- MnZnGa in P6₃/mmc: r2SCAN+rVV10 net magnetization 0.00 μ_B/atom
- CaZn₂P₂ in P3̄m1: r2SCAN+rVV10, without spin-orbit coupling, averaged at 300 K, over all directions direction-averaged hole mass 0.39 mₑ
- Ag₂CdSiSeS₃ in Pc: r2SCAN+rVV10 formation energy -0.52 eV per atom
- wurtzite-stannite Cu₂MgSiSe₄: HSE06+D3 net magnetization 0.00 μ_B/atom
- Zn4TeSe3 in R3m: AMSET without the carriers' screening of phonons (r2SCAN's bands fitted to HSE06's, with spin-orbit coupling) n-type PF_max at 900 K (AMSET, best axis) 5.7 μW/(cm K²), electrical conductivity at an electron concentration of 10¹⁹ cm⁻³ and 900 K (AMSET) 127 S/cm, electron drift mobility μ computed using AMSET at a carrier density of 10¹⁹ cm⁻³ and 900 K 79 cm²/Vs
- Tb₅BiTe₅ in C2/m: DFT (r2SCAN) r2SCAN electron-phonon resistivity at 300 K in the lowest-resistivity direction 30.80 micro-ohm cm
- LiTa₃O₈ in P2₁/c: hybrid DFT (HSE06) atomic volume 11.5 A^3/atom; vs expt.: LiTa3O8 (C2/c): volume = 11.41 Å³/atom (diffraction)
- Rb₂OsO₂F₄ in C2/m: the Bethe-Salpeter equation for an X-ray absorption spectrum (on r2SCAN's bands) BSE absorption cross-section at the first F K-edge peak 1.57 Mb
- Mg2Sn9O13 in C2/m: DFT (r2SCAN) K0 55 GPa
- vanadium(II) oxide (VO) in Pmmn: DFT (r2SCAN) atomic volume 9.7 A^3/atom; vs expt.: VO (Fm-3m): volume = 8.74 Å³/atom (diffraction)
- Y₄TeSe₃ in P6₃/mmc: DFT (r2SCAN) net magnetization 0.00 μ_B/atom
- CuHg₂AlS₄ (100) in I4̄2m: DFT (r2SCAN) surface formation energy 0.43 J m-2
- Sr2NCl in R-3m: optB86b-vdW calculated density 4.12 g cm⁻³, signed distance to the hull of all other phases (positive above) -101 meV per atom
- Ga₂SnTe in I4̄2d, temperature: 800: PET-MAD thermal expansion anisotropy (α_max − α_min along the cell axes) from 300 K to 800 K in MD with a universal potential 0.3 ppm/°C
- In2Sn5Bi2 in C2/m: G0W0 from r2SCAN G0W0 electron lifetime at 2 eV 11.8 fs, electron IMFP at 2 eV (G0W0) 10.3 nm, electron IMFP at 5 eV (G0W0) 1.5 nm, G0W0 hole lifetime at 2 eV 8.4 fs, G0W0 hole inelastic mean free path at 2 eV 7.4 nm
- GeIBr in R-3m: HSE06 with spin-orbit coupling where it matters, averaged at 300 K average hole effective mass (HSE06) 2.17 mₑ
- Sc₇Ga₂Te₂ in C2/m: DFT (PBEsol) formation energy -0.74 eV per atom
- Ba₂ZnAs₂ in Ibam: AMSET without the carriers' screening of phonons (r2SCAN's bands fitted to HSE06's, with spin-orbit coupling) ratio of POP to total scattering rate for electrons in the pristine crystal at T = 600 K 98 %, n-type power factor anisotropy at 600 K (AMSET, best-axis peak over worst-axis value at the same doping) 1.7, n-type PF_max at 600 K (AMSET, best axis) 14.7 μW/(cm K²), electrical conductivity at an electron concentration of 10¹⁹ cm⁻³ and 600 K (AMSET) 16 S/cm, electron drift mobility μ computed using AMSET at a carrier density of 10¹⁹ cm⁻³ and 600 K 10 cm²/Vs
- barium nickel trioxide (BaNiO₃) in P6₃cm, temperature: 300: r2SCAN+U κL along c at 300 K (r2SCAN+U, phonon BTE) 38.22 W/m·K
- Hf₂MoTl in P4/mmm: DFT (r2SCAN) net magnetization 0.00 μ_B/atom
- Sr2Pt4ZnSi3 in P-4m2: DFT (r2SCAN) upshift of the highest-wavenumber Raman line at 1% compressive linear strain 15.4 1/cm
- thorium tellurite (Th(TeO₃)₂) in P2₁/c: hybrid DFT (HSE06) calculated band gap Eg 5.03 eV
- CdZn₄Se₄S in I4̄, temperature: 300: Boltzmann equation in r2SCAN r2SCAN direction-averaged lattice thermal conductivity κL at 300 K 7.6 W/m·K, minimum over directions of the lattice thermal conductivity κl at 300 K from r2SCAN Boltzmann transport 7.06 W/m·K, κph anisotropy ratio (max/min, 300 K, r2SCAN-BTE) 1.11, r2SCAN BTE mode-averaged phonon linewidth normalized by frequency at 300 K 1.42 %, proportion of κL due to wave-like phonon tunnelling at 300 K (Boltzmann equation, r2SCAN) 1.71 %
- trilithium tantalate (Li₃TaO₄) in P2/c: r2SCANh calculated band gap Eg 6.05 eV; vs expt.: Li3TaO4 (alloy, Fm-3m): band gap = 4.65 eV